Simulation summary

## 2H-WSe2, sheared by +1.5% between the [1-100] and [0001] axes
PBE results
hole mass (harmonic mean over directions): 0.828 m_e
experiment: WSe2 (1H monolayer, P63/mmc): hole mass = 0.42 m_e (monolayer, doped, scanning SET compressibility)

## Zr3Sn3N8 in P-6
PBE results
hole mass (harmonic mean over directions): 1.189 m_e
shear modulus (Hill average): 17.38 GPa
Young's modulus (Hill average): 49.43 GPa
elastic constant C11: 113.9 GPa
elastic constant C12: 105.2 GPa

## Zr3Cl4F2, ultrathin sheet, uniaxially strained in-plane by +0.75%, normal to a shortest lattice vector
PBEsol results
hole mass (harmonic mean over directions): 0.499 m_e
energy relative to the unstrained cell: 0.366 meV/atom
uniaxial stress, positive in tension: 0.673 N/m

## GaY4N5 in R3m
optB86b-vdW results
remark: doubtful
hole mass (harmonic mean over directions): 6.022 m_e

## SrCa2F6 in I4/mmm, biaxial ε∥ = +2%, (001) plane
LDA results
hole mass (harmonic mean over directions): 1.820 m_e
energy relative to the unstrained cell: 6.094 meV/atom
mean in-plane stress, positive in tension: 3.546 GPa

## Y2ZnO4 in R3m, biaxial ε∥ = -3%, (11-20) plane
revPBE results
remark: doubtful
hole mass (harmonic mean over directions): 2.147 m_e

## BaMoS4 in I4_1/a, under uniaxial strain of -3% in the [001] direction
AM05 results
hole mass (harmonic mean over directions): 1.197 m_e
energy relative to the unstrained cell: 2.261 meV/atom
uniaxial stress, positive in tension: -0.823 GPa

## MnGeO4 in Cmmm, biaxial ε∥ = +2%, (001) plane
PBE results
hole mass (harmonic mean over directions): 1.614 m_e
largest spin moment on one atom: 2.601 μB
energy relative to the unstrained cell: 7.788 meV/atom
mean in-plane stress, positive in tension: 6.616 GPa